With DFT-r2SCAN, we obtain for Nb substituting for Ag (5-fold site) in Ag6SiSO8 (space group I41/amd) (1 in 12) a ΔE$_{sub}$ of -1.92 eV. With PBEsol+DMFT, we obtain for Al2 Ir1 Mn2 Pt1 Rh2 (space group #115) a calculated E$_{g}$ of 0.00 eV. Calculations on the (010) surface of GdSi (space group Pnma) (7.7 Å film) with HISS yield a calculated E$_{g}$ of 0.00 eV. With WC, we obtain for an In-for-Ti substitution (InTi) in ramsdellite TiO$_{2}$ (space group #62) (1 in 8) (remark: doubtful) a M$_{tot}$ per cell of 0.354 Bohr magnetons and a maximum local spin moment of 0.076 Bohr magnetons. Calculations on Pd4 W1 (space group #87) with DFT-PBEsol (remark: doubtful: two programs disagree under PBEsol) yield a RI at 589 nm of 5.169. Calculations on a neutral Si vacancy (site 1 of 2) in ScSi2TaO8 (space group I-4) (48-atom cell) with DFT-r2SCAN yield a M$_{tot}$ per cell of 4 Bohr magnetons and a maximum local spin moment of 0.774 Bohr magnetons. Calculations on InAl5 (space group P2/m) with DFT-PBEsol yield a V/N of 17.7 A^3/atom. Calculations on the (110) Au2 Pd8 Te1 surface (space group #12) (3.9 Å film) with DFT-r2SCAN yield a DOS within ~0.2 eV of E$_{F}$ of 1.014 states/eV per atom. Calculations on Co1 Mn5 (space group #65) with SevenNet-l3i5 (machine-learned potential) yield a V/N of 10.7 A^3/atom. Calculations on Br2 Cl1 In1 (space group #5) with RS-DDH yield a calculated maximum bandgap in the neighbourhood of the Fermi energy of 4.801 eV and a calculated electronic gap between occupied and empty levels of 4.801 eV. With HSEsol, we obtain for Cs4Se2Te3S (space group P1) (remark: doubtful: it includes the strain energy of another functional's geometry) a mixing enthalpy with respect to Cmc21 Cs$_{2}$SeS$_{2}$ and Cmc21 Cs$_{2}$SeTe$_{2}$ of 11.04 meV atom⁻¹. Calculations on Pd3 Ta1 (space group #59) with PET-OMat-S (machine-learned potential) yield an incompressibility of 209 GPa. Calculations on Fr3KBr3Cl (space group Amm2) with DFT-r2SCAN yield an electron effective mass m* of 0.37 m_e. With AM05, we obtain for the (010) surface of Ca2YAu2AgIn3 (space group Amm2) (13.5 Å film) a calculated E$_{g}$ of 0.00 eV. With DFT-PBEsol, we obtain for the neutral Ta vacancy (VTa) (11-fold site) in a sheet of Ta2 Te3 (30-atom cell, Ta-rich) a formation energy of 1.63 eV. Calculations on a Co-for-Ga substitution (CoGa) (site 2 of 2) in β-Ga$_{2}$Se$_{3}$ (1 in 12) with CAM-B3LYP yield a calculated electronic gap between occupied and empty levels of 2.810 eV, a M$_{tot}$ per cell of 2 Bohr magnetons and a maximum local spin moment of 2.456 Bohr magnetons. With SOGGA, we obtain for Cu substituting for Mg (next to 1 Mg, 3 Ru and 12 Zn) in Mg3RuZn8 (space group P3m1) (1 in 9) a ΔE$_{sub}$ of 0.98 eV. Calculations on the neutral Si vacancy (VSi) (next to 1 C) in C1 Ge1 Si1 (space group #8) (36-atom cell) with GFN1-xTB (tight binding) yield a DOS within ~0.4 eV of E$_{F}$ of 0.167 states/eV per atom. Calculations on the (10$\bar{1}$0) Au3 In1 Sc2 surface (space group #164) (12.3 Å film) with DFT-HSE06 yield a calculated E$_{g}$ of 0.00 eV. Calculations on a N-for-C substitution (NC) (3-fold site) in ZnC$_{4}$H$_{4}$O$_{4}$ (space group #5) (1 in 16) with DFT-r2SCAN yield a ΔE$_{sub}$ of 3.90 eV. With DFT-r2SCAN, we obtain for a Ru-for-Ti substitution (RuTi) (site 2 of 2) in gamma-Ti$_{3}$O$_{5}$ (space group #15) (1 in 12) a DOS within ~0.4 eV of E$_{F}$ of 0.445 states/eV per atom, a spin polarisation in the vicinity of the Fermi level of 69.57 %, a M$_{tot}$ per cell of 5.99 Bohr magnetons and a maximum local spin moment of 0.510 Bohr magnetons. With GAM, we obtain for the (110) Cr1 N2 Ti1 W2 surface (space group #99) (4.2 Å film) a work function of 3.90 eV. With mBEEF, we obtain for Mo5 Nb4 (space group #139) a DOS within ~0.4 eV of E$_{F}$ of 0.587 states/eV per atom. Calculations on V2Se3 (space group Cm) with DFT-PBEsol yield an incompressibility of 74 GPa. Calculations on a Pb-for-Sn substitution (PbSn) (next to 6 Se) in S1 Se5 Sn2 Ta1 (space group #156) (1 in 8) with rMS-RPBEl (remark: doubtful: it includes the strain energy of another functional's geometry) yield a ΔE$_{sub}$ of 1.21 eV. Calculations on Mg1 Ni1 O3 (space group #148) with DFT-r2SCAN yield a calculated E$_{g}$ of 1.63 eV. Calculations on a (101)-oriented surface of stishovite (SiO$_{2}$) (space group #136) (9.0 Å film) with DFT-HSE06 yield a calculated E$_{g}$^dir of 6.097 eV. As measured, bulk SiO2 (P42/mnm) has an optical gap of 8.75 eV (single crystal, 290 K, optical absorption threshold). With DD-PBE0, we obtain for the neutral Sc vacancy (VSc) in Mn1 O8 Sc2 Te1 (space group #65) (24-atom cell) (remark: doubtful) a calculated maximum bandgap in the neighbourhood of the Fermi energy of 0.956 eV. With DFT-r2SCAN, we obtain for the (100) B3 W2 surface (space group #44) (4.5 Å film) a DOS within ~0.2 eV of E$_{F}$ of 0.371 states/eV per atom. Calculations on an As-for-Ga substitution (AsGa) in chalcopyrite CuGaSe$_{2}$ (1 in 8) with r2SCAN+rVV10 yield a calculated maximum bandgap in the neighbourhood of the Fermi energy of 0.642 eV and a calculated electronic gap between occupied and empty levels of 0.642 eV. Experiment gives undoped CuGaSe2 (I-42d) a band gap of 1.63 eV. Calculations on Ca1 Ir1 Sn1 (space group #189) with MACE-MPA-0 (machine-learned potential) yield a formation energy from the elements of -0.55 eV/atom. With DFT-PBEsol, we obtain for a Sn-for-As substitution (SnAs) (site 1 of 2) in As2 Ga3 In3 P4 (space group #1) (1 in 6) a ΔE$_{sub}$ of 1.69 eV.